Computed values

Formula & Symmetry & Case & Theory & Remark & Result & experimental value \\
\hline
In2Au3Ti & No. 123 & - & DFT (r2SCAN) & - & net magnetization 0.16 Bohr magnetons per atom & - \\
Ni5Ta & No. 216 & uniaxial strain ε = -1.2% along [111] & optB88-vdW & - & DOS within ~0.2 eV of E_F 0.727 states/eV per atom & - \\
AgNi2Nb & No. 123 & - & RPA@r2SCAN & - & ΔH_f 0.03 eV atom⁻¹ & - \\
InTa4C2P & No. 187 & - & LAK & - & volume 15.0 A^3/atom & - \\
thallium(I) selenide & No. 164 & - & vdW-DF-cx & - & volume 32.2 A^3/atom & - \\
PtRuSc2 & No. 123 & - & DFT (PBEsol) & - & ΔH_f -0.96 eV atom⁻¹ & - \\
BaHfAs2 & P63/mmc & - & hybrid DFT (HSE06) & - & c33 135.9 GPa; c44 53.54 GPa; VRH Poisson's ratio 0.244; longitudinal acoustic velocity (polycrystalline average) 4.123 km/s; transverse wave speed c_T in a polycrystalline solid 2.399 km/s; Debye temperature Θ_D from the average sound velocity 266.4 K & - \\
ordered Cd0.5Zn0.5Se & No. 26 & - & hybrid DFT (HSE06) & without LO-TO splitting & ω_max(Γ) 210 cm⁻¹ & - \\
2H-tungsten diselenide & - & +6.75% [1-100]/[11-20] shear strain & HSE06+D3 & - & theoretical minimum direct band gap 2.017 eV; E_strained − E_unstrained 24.82 meV/atom; shear stress component 5.788 GPa & unstrained WSe2 (P63/mmc): smallest direct gap 1.62 eV (300 K, piezoreflectance) \\
PtRh3 & No. 139 & - & DFT (PBEsol) & - & phonon-limited in-plane resistivity ρ_ab at 300 K 5.486 micro-ohm cm; ρ_ph(300 K) along c 6.137 micro-ohm cm; electron-phonon interaction constant lambda 0.374; electronic MFP λ_e (T = 300 K) 7.106 nm & - \\
RbTe & No. 55 & - & SG4 & doubtful & one-third of the trace of the high-frequency dielectric tensor 6.812; polarization-averaged long-wavelength refractive index 2.610 & - \\
NiAuHf2 & No. 38 & - & r2SCAN+rVV10 & - & theoretical electronic band gap 0.00 eV & - \\